First-principles data

| formula | symmetry | theory | remark | calculated band gap [eV] | measured |
|---|---|---|---|---|---|
| Ag2InGaTe4 | I-4 | HSEsol | - | 1.1 | AgGa0.5In0.5Te2 (alloy, I-42d): band gap 1.16 eV (film, 295 K, optical absorption edge) |
| K2 O9 Si3 Ti1 | R3 | HSE | - | 5.3 | - |
| Ca3 Nb6 O11 | P-3m1 | HSE | - | 1.5 | - |
| Cr1 O5 Ta1 | P4/n | r2SCAN+U+rVV10 | - | 0.0 | - |
| Cu1 In3 P2 S2 | P-4m2 | HSE | - | 1.1 | - |
| As4 In2 Mg1 Sn1 | I-42m | HSE | - | 0.9 | - |
| Hf1 Te4 | P4/mcc | r2SCAN+rVV10 | - | 0.0 | - |
| Ba1 Li1 P1 | P6_3/mmc | HSE | - | 1.7 | - |
| Rh2SnAs | P21/c | r²SCAN | - | 0.0 | - |
| Be3 Te4 Zn1 | P-43m | HSE | - | 2.7 | - |
| CrGeSe3 | R-3 | HSE | - | 1.6 | - |
| I2 Mg1 O6 | P2_1 | r2SCAN+U | - | 4.0 | - |
| Ca3Al3NbSi2O14 | P321 | HSE | - | 5.7 | - |
| Al1 Dy3 S6 | Cmc2_1 | HSE | 4f levels left out | 3.2 | - |
| Ba1 Ca1 Hf2 O6 | I4mm | HSE | - | 5.3 | - |
| Bi1 Cu1 P2 Se6 | R-3 | HSE06 with spin-orbit coupling | - | 1.6 | Bi1 Cu1 P2 Se6 (P-31c): band gap 1.2 eV (powder, 295 K, diffuse reflectance) |
| Cu2 S2 Si1 Te2 Zn1 | C2 | r²SCAN | - | 1.1 | - |
| barite (BaSO4) | - | HSE | - | 8.2 | - |
| Ag5 Cl5 Hg4 P8 | C2/m | HSE | - | 1.9 | - |
| CdZnSe2 | P-4m2 | HSE | - | 1.8 | CdZnSe2 (alloy, F-43m): band gap 2.1 eV (experimental value quoted from Adachi's 2009 compilation) |
| B1 Cu2 Ga1 S4 | I-4 | HSE | - | 3.0 | - |
| Al2 Mg1 N4 Sn1 | I-42m | HSE | - | 3.4 | - |
| Ba3 F16 Mg4 Sr1 | Cm | r²SCAN | - | 7.8 | - |
| Ag2 S4 Sn1 Sr1 | I222 | an optimally tuned hybrid with spin-orbit coupling | - | 1.4 | - |